Calculated properties

[DFT-HSE06] BaMnSO (space group P2_1/m, No. 11), on the lattice of BaCoSO: ⟨d_NN⟩ = 2.303 Å, mean Mn-site bond distance (CN = 2) = 1.981 Å
[r2SCAN+rVV10] VPd3 (space group Pm-3m, No. 221) (remark: not the ground state; doubtful: it includes the strain energy of another functional's geometry): E_f = -0.26 eV atom⁻¹
[DFT-PBEsol] ZrAgGa2 (space group P4/mmm, No. 123), +3% biaxial strain in the (001) plane (remark: without LO-TO splitting): highest optical phonon frequency at Γ = 213 1/cm
[DFT (LDA)] double perovskite NaK2GaF6: volume per atom = 13.0 Å³/atom
[DFT-r2SCAN] nickel trialuminide (space group Pmmm, No. 47): bulk modulus K = 126 GPa
[BEEF-vdW] Ga2AlP2Sb (space group Imm2, No. 44): electron effective mass = 0.09 mₑ
[OFR2] Mg5ZnO6 (space group R32, No. 155), +1% biaxial strain in the (0001) plane: calculated band gap = 2.72 eV
[PET-OMat-S (machine-learned potential)] Y3Ru2Cd (space group P4/mmm, No. 123): c44 = 28.57 GPa, Hill-averaged Poisson ratio = 0.321, v_L (polycrystal) = 3.962 km/s, transverse sound velocity v_t of the polycrystalline aggregate = 2.036 km/s, θ_D from the mean sound velocity = 241.7 K
[TASK] cadmium nitride (space group R-3c, No. 167): mean density of states in a window of roughly ±0.2 eV centred on E_F = 0.099 states/eV per atom
[PET-OMAD-S+D3(BJ) (machine-learned potential)] SnBrI3 (space group P2_1, No. 4), at 2 GPa: volume per atom = 33.5 Å³/atom
[r2SCAN+SOC] KNS3 (space group R3m, No. 160): volume per atom = 24.2 Å³/atom
[DFT-r2SCAN] AgCuCdSnS4 (space group I-4, No. 82): E_f = -0.50 eV atom⁻¹
[DFT-r2SCAN] magnesium orthosilicate (space group P-3m1, No. 164), +2% biaxial strain in the (0001) plane (remark: without LO-TO splitting): highest optical phonon frequency at Γ = 977 1/cm; vs experiment: unstrained Mg2SiO4 (Fd-3m): highest zone-centre phonon = 834 cm⁻¹ (Raman)
[DFT-HSE06] LiAsSe2 (space group R3m, No. 160): volume per atom = 20.9 Å³/atom; vs experiment: LiAsSe2 (Cc): volume = 21.74 Å³/atom (100 K, diffraction)
[r2SCAN+D3(BJ)] BaSiF6 (space group Fm-3m), +4.5% biaxial strain in the (001) plane: frequency of the lowest Γ-point optical mode (negative values denote imaginary frequencies) = 38.16 1/cm, ⟨ε_∞⟩ = 1.703, directionally averaged long-wavelength refractive index = 1.305, birefringence n_∥ − n_⊥ relative to the optic axis = 0.010
[DFT-PBEsol] Ti2HfGa5 (space group I4mm): frequency of the lowest Γ-point optical mode (negative values denote imaginary frequencies) = 50.90 1/cm